DFT results

## SrMg$_{2}$Lu (space group P4/mmm)
HSE results
remark: doubtful
mean Fermi velocity: 4.395 10⁵ m/s

## CuSnO3 (space group Pmma)
r2SCAN+D3(BJ) results
density: 6.651 g/cm³
mean distance to the nearest neighbour: 2.008 Å
lattice constant a: 6.541 Å
lattice constant b: 3.543 Å
mean distance from Sn to its 4 nearest neighbours: 2.059 Å

## CaNb$_{2}$O$_{6}$ (space group C2/m), with the lattice vectors of SrNb$_{2}$O$_{6}$
GGA-PBEsol results
calculated smallest direct gap: 3.654 eV

## La$_{2}$Rh$_{2}$Ag (space group P2/m), (001) in-plane biaxial strain of -1.2%
HSE results
density of states within about 0.2 eV of the Fermi level: 0.448 states/eV per atom

## Sr$_{2}$CaSe$_{3}$ (space group P$\bar{3}$m1)
DFT-LDA results
hole mass (harmonic mean over directions): 0.381 m_e
shear modulus (Hill average): 32.79 GPa
Young's modulus (Hill average): 81.33 GPa
elastic constant C11: 92.80 GPa
elastic constant C12: 26.99 GPa

## Hf$_{3}$MoRu$_{2}$ (space group P4/mmm)
PET-OMAD-S (machine-learned potential) results
volume: 16.9 Å³ per atom

## SrAuGe3 (space group I4mm)
DFT-LDA results
density of states within about 0.2 eV of the Fermi level: 0.241 states/eV per atom

## FeB-type HfSi, (100) in-plane biaxial strain of +1%
r²SCAN results
lattice constant a: 6.811 Å
lattice constant b: 3.811 Å
lattice constant c: 5.278 Å
density: 10.01 g/cm³
mean distance to the nearest neighbour: 2.591 Å
shortest distance from Si to its first shell of neighbours: 2.474 Å
expt.: HfSi (Pnma): a = 6.889, b = 3.772, c = 5.223 Å (diffraction, on the paper's own axes); unstrained HfSi (FeB type, Pnma): density = 10.27 g/cm³